[DFT-LDA] In4O3Te3 (Cm), (010) surface, 6.3 Å film: conduction band minimum below the vacuum level = 5.1 eV
[optB86b-vdW] MoSTe (P-3m1, No. 164), free-standing 2D crystal, layer count 1 (remark: doubtful): conduction band minimum below the vacuum level = 3.5 eV
[r²SCAN] HfZrP2Cl2, sheet: conduction band minimum below the vacuum level = 4.6 eV
[AM05] GeSi3 (C2/m, No. 12), (100)-oriented surface, film thickness: 12.6 Å, termination: H: conduction band minimum below the vacuum level = 3.7 eV
[WC] ScBi2SbTe6, Ga-for-Bi substitution (GaBi) (site 2 of 2) in a sheet, substituted fraction x = 1/4 (remark: doubtful): conduction band minimum below the vacuum level = 4.4 eV
[GGA-PBEsol] lithium arsenide (Pm-3m, No. 221), (111)-oriented surface, 4.5 Å thin film: conduction band minimum below the vacuum level = 4.1 eV
[rev-vdW-DF2] PbSnBr4 (C2/m), sheet, 1 layer: conduction band minimum below the vacuum level = 4.4 eV
[GGA-PBE] MgScGaO4 (R3m, No. 160), (11-20)-oriented surface, 6.7 Å thin film: conduction band minimum below the vacuum level = 2.8 eV
[GGA-PBEsol] YScInN3 (I4mm, No. 107), (110)-oriented surface, 9.5 Å thin film: conduction band minimum below the vacuum level = 3.1 eV
[revPBE] silica (Pna21, No. 33), (100)-oriented surface, 10.2 Å thin film: conduction band minimum below the vacuum level = 4.3 eV; vs observed: SiO2 (amorphous): electron affinity = 0.9 eV (298 K)
[GGA-PBE] Y2ScNbO7 (Cm, No. 8), (010)-oriented surface, 14.4 Å thin film: conduction band minimum below the vacuum level = 1.8 eV
[DFT-LDA] WSSe (P-3m1), sheet, 2 layers (remark: doubtful): conduction band minimum below the vacuum level = 3.6 eV
[GGA-PBE] hawleyite (cadmium sulfide), (110)-oriented surface, 12.4 Å thin film: conduction band minimum below the vacuum level = 4.5 eV; vs observed: CdS (P63mc): electron affinity = 4.5 eV (n-type)
[r²SCAN] Mg2Hg2S3Se (R3m), (11-20) surface, 8.4 Å film: conduction band minimum below the vacuum level = 4.3 eV
[GGA-PBE] NaHFCl (R3m, No. 160), (11-20)-oriented surface, 4.1 Å thin film: conduction band minimum below the vacuum level = 2.2 eV
[revPBE] Ga2AlAsSb2 (Imm2), (100) surface, 8.5 Å film: conduction band minimum below the vacuum level = 3.9 eV
[RPBE] MgCd2O3 (P3m1, No. 156), (11-20)-oriented surface, 3.4 Å thin film: conduction band minimum below the vacuum level = 3.6 eV
[GGA-PBE] CdZn4Se5 (R3m, No. 160), (11-20)-oriented surface, 4.1 Å thin film: conduction band minimum below the vacuum level = 3.6 eV
[GGA-PBEsol] YTaO4 (P21/c), (010) surface, 7.4 Å film: conduction band minimum below the vacuum level = 3.9 eV
[HSE06@PBE] alumina (R3m, No. 160), (11-20)-oriented surface, 7.5 Å thin film: conduction band minimum below the vacuum level = 3.1 eV; vs observed: Al2O3 (amorphous): electron affinity = 3 eV
[WC] Pb2SSe (P4/nmm), (100) surface, 8.6 Å film: conduction band minimum below the vacuum level = 3.3 eV
[GGA-PBE] HfGeO4 (I41/a), (001) surface, 10.6 Å film: conduction band minimum below the vacuum level = 4.0 eV
[GGA-PBE] GeTe, (10-10) film, about 7 Å thick, with Se for the outermost Te: conduction band minimum below the vacuum level = 4.5 eV
[r²SCAN+rVV10] orthorhombic germanium selenide, free-standing 2D crystal, 3L: conduction band minimum below the vacuum level = 3.6 eV; vs observed: GeSe (Pnma): electron affinity = 4.27 eV (ionisation energy less the band gap)